Simulation summary

Compound & System & experiment & Functional & Cell volume per atom [A^3/atom] \\
\hline
rock salt TaC & -2% strain applied along the [111] axis & unstrained TaC (Fm-3m): volume 11.04 Å³/atom (diffraction) & DFT (PBEsol) & 10.9 \\